{"compound": "rhodochrosite (MnCO3)", "space_group": "R-3c", "method": "MACE-MPA-0 (machine-learned potential)", "volume [Å³/atom]": 11.0, "expt.": "volume 10.28 Å³/atom (diffraction)"}
{"compound": "cubic CaSiO3 perovskite", "system": "ε_biax = -1.5% in the (001) plane", "method": "rigid-ion Morse (force field)", "volume [Å³/atom]": 9.6, "expt.": "unstrained CaSiO3 (P-1): volume 13.26 Å³/atom (diffraction)"}
{"compound": "V5Zn2Al", "space_group": "I4/mmm, tetragonal", "method": "HSE", "volume [Å³/atom]": 13.5}
{"compound": "C16H11BrO", "space_group": "P21/c, monoclinic", "system": "1.5 GPa", "method": "r²SCAN+D3(BJ)", "volume [Å³/atom]": 9.3, "expt.": "C16H11BrO (P21/c) at ambient pressure: volume 10.64 Å³/atom (153 K, diffraction)"}
{"compound": "CSi4", "space_group": "Imm2, orthorhombic", "method": "GFN1-xTB (tight binding)", "volume [Å³/atom]": 17.1}
{"compound": "rock-salt CaO", "space_group": "Fm-3m, cubic", "system": "ε_biax = -1.2% in the (110) plane", "method": "HSE", "volume [Å³/atom]": 13.6, "expt.": "unstrained CaO (Fm-3m): volume 13.95 Å³/atom (298 K, diffraction)"}
{"compound": "PtPdHgIn", "space_group": "Pmmm", "system": "at 16 GPa", "method": "GGA-PBEsol", "volume [Å³/atom]": 15.8}
{"compound": "C12H8AgN5O3", "space_group": "C2, monoclinic", "system": "3 GPa", "method": "HSE06+D3", "volume [Å³/atom]": 9.7, "expt.": "C12H8AgN5O3 (C2) at ambient pressure: volume 11.46 Å³/atom (293 K, diffraction)"}
{"compound": "Ti3Ga2", "space_group": "P4/mbm, tetragonal", "method": "GGA-PBEsol", "volume [Å³/atom]": 16.0}
{"compound": "ScHfCoZn", "space_group": "P4mm", "system": "spins alternating (001) planes", "method": "GGA-PBEsol", "volume [Å³/atom]": 16.3}
{"compound": "C16H4F6P2O2", "space_group": "P-1, triclinic", "method": "r²SCAN+D3(BJ)", "volume [Å³/atom]": 11.8}
{"compound": "CoGe2", "space_group": "I4/mcm, tetragonal", "method": "WC", "volume [Å³/atom]": 13.8}
{"compound": "NbMoIr6", "space_group": "P-6m2, hexagonal", "method": "LAK", "volume [Å³/atom]": 15.1}
{"compound": "SrPd2Si2", "space_group": "P4/nmm, tetragonal", "method": "HISS", "volume [Å³/atom]": 18.4}
{"compound": "CoAl3", "space_group": "P63/mmc", "method": "PET-OMat-S (machine-learned potential)", "volume [Å³/atom]": 14.1}
{"compound": "RbInBiH", "space_group": "R3m", "method": "r²SCAN", "volume [Å³/atom]": 32.4}
{"compound": "InAlPSb", "space_group": "P21/m, monoclinic", "method": "HSE", "volume [Å³/atom]": 22.7}
{"compound": "Ti3Cu", "space_group": "Pm-3m, cubic", "system": "ε_biax = +1% in the (110) plane", "method": "DFT-LDA", "volume [Å³/atom]": 14.6, "expt.": "unstrained Ti3Cu (P4/mmm): volume 15.53 Å³/atom (diffraction)"}
{"compound": "La4InGaN2", "space_group": "P-6m2, hexagonal", "method": "BEEF-vdW", "volume [Å³/atom]": 25.4}
{"compound": "CaCuO2", "space_group": "Cmmm", "method": "HSE", "volume [Å³/atom]": 11.8}
{"compound": "Pt6Mn5Al", "space_group": "C2/m, monoclinic", "method": "GGA-PBEsol", "remark": "not the ground state", "volume [Å³/atom]": 14.4}
{"compound": "PtCu3Al6", "space_group": "P3m1, trigonal", "method": "r²SCAN-L", "volume [Å³/atom]": 15.0}
{"compound": "C2HgN2", "space_group": "I-42d", "method": "PET-OMAD-S+D3(BJ) (machine-learned potential)", "remark": "doubtful: it relaxed to a cell whose proportions differ from the given one's by over 8%", "volume [Å³/atom]": 20.3, "expt.": "volume 20.90 Å³/atom (diffraction)"}
{"compound": "L12 FePd3", "system": "[110] axis strained uniaxially by -0.8%", "method": "DFT-LDA", "volume [Å³/atom]": 13.5}
{"compound": "BaSrIr2O6", "space_group": "P3m1", "method": "SevenNet-l3i5 (machine-learned potential)", "volume [Å³/atom]": 14.8}
{"compound": "SrCa2Cu9", "space_group": "R-3m, rhombohedral", "system": "ε_biax = -3% in the (0001) plane", "method": "GGA-PBEsol", "volume [Å³/atom]": 15.5}
{"compound": "CuSiSbS", "space_group": "R3m, rhombohedral", "method": "MACE-MPA-0+D3(BJ) (machine-learned potential)", "volume [Å³/atom]": 21.3}
{"compound": "La2Ni2SnSiAs2", "space_group": "P4mm", "system": "+0.5% biaxial strain in the (001) plane", "method": "GGA-PBEsol", "volume [Å³/atom]": 20.9}
{"compound": "YSc4AlN6", "space_group": "P3m1, trigonal", "method": "HSE", "volume [Å³/atom]": 11.3}
{"compound": "ZrCo2In", "space_group": "Fm-3m, cubic", "method": "PET-OMat-S (machine-learned potential)", "volume [Å³/atom]": 15.5}
{"compound": "In4Ga3AlAs8", "space_group": "P-4m2, tetragonal", "system": "[110] axis strained uniaxially by +1.5%", "method": "HSE", "volume [Å³/atom]": 25.7}
{"compound": "triclinic Ag2Mo2O7", "method": "PET-MAD-S 1.6 (machine-learned potential)", "volume [Å³/atom]": 13.6, "expt.": "volume 13.36 Å³/atom (diffraction)"}